Simulation summary

crystal, symmetry, system, lab value, functional, remark, result
NiBi2PbO6, "R3, no. 146", -, -, PBEsol+U, -, magnetic moment per atom 0.20 μ_B/atom
WMoS4, "P-6m2, no. 187", -1.2% biaxial strain in the (0001) plane, "unstrained WMoS4 (alloy, P63/mmc): band gap 1.4 eV (photoluminescence at ambient conditions)", HSE06@PBE, -, calculated band gap 1.31 eV
zinc-blende tungsten monocarbide, -, -, "WC (P-6m2): Poisson's ratio 0.22 (298 K), longitudinal speed of sound 7.04 km/s (ceramic, hot-pressed, 2.8 wt% W2C, about 1% porosity), transverse speed of sound 4.3 km/s (ceramic, hot-pressed, 2.8 wt% W2C, about 1% porosity), Debye temperature 493 K (calorimetric)", RPBE, -, c44 21.06 GPa; ν (Hill average) 0.448; aggregate compressional wave velocity V_P 4.944 km/s; transverse wave speed c_T in a polycrystalline solid 1.522 km/s; Debye temperature from elastic wave velocities 218.7 K
Mn6IrPt, "P-6m2, no. 187", -, -, PBE, -, calculated band gap 0.00 eV
ditantalum carbide, "Fd-3m, no. 227", -, Ta2C (P-3m1): formation enthalpy -208.4 kJ/mol (298.15 K), PBEsol, doubtful: it includes the strain energy of another functional's geometry, ΔH_f -0.50 eV atom⁻¹
zirconium monosilicide, "Cmmm, no. 65", -, -, MACE-MPA-0 (machine-learned potential), without LO-TO splitting, highest Γ-point phonon frequency 310 cm^-1
2H-tungsten(IV) sulfide, -, "-2.25% uniaxial strain along [11-20], other dimensions held", "WS2 (P63/mmc): highest zone-centre phonon 438 cm⁻¹ (at 300 K, by infrared reflectance, on a pressed pellet)", GFN1-xTB (tight binding), doubtful: it relaxed to a cell whose proportions differ from the given one's by over 8%; without LO-TO splitting, highest Γ-point phonon frequency 457 cm^-1
rutile titanium(IV) oxide, -, +1.5% biaxial strain in the (001) plane, "unstrained TiO2 (rutile, P42/mnm): smallest direct gap 3.2 eV", PBEsol, -, calculated direct band gap 1.902 eV